Computed values

formula	symmetry	system	method	volume [Å³ per atom]	experiment
Fe3Co2Pt	P-3m1	-	EAM (force field)	11.5	-
MnFe2NiB2	Cmm2	-	DFT (PBEsol)	8.6	-
CoCu	P-6m2	ε_biax = -2.4% in the (11-20) plane	DFT (PBEsol)	10.7	-
CuAl3	C2/m	-	LAK	14.9	-
L12 NbRu3	Pm-3m	-	r2SCAN meta-GGA	14.6	-
MgY2NiAu	Cmmm	-	optB86b-vdW	21.5	-
wurtzite ZnO	P63mc	-	DFT (PBEsol)	11.9	volume 11.90 Å³/atom (293 K, diffraction)
In2TaVO8	Amm2	-1.2% uniaxial strain along [010]	DFT (PBEsol)	14.2	-
In2MnSnTe4	I-42m	-	PET-OMat-S (machine-learned potential)	32.6	-
YCl3 (yttrium chloride)	Pm-3m	-	PET-OMat-S (machine-learned potential)	36.8	YCl3 (C2/m): volume 31.05 Å³/atom (diffraction)
GaAlNP	Pmm2	+0.75% uniaxial strain along [100]	DFT (PBEsol)	15.1	-
Pt2Pd3Ge2Sn3	P3m1	-	MACE-MPA-0 (machine-learned potential)	20.8	-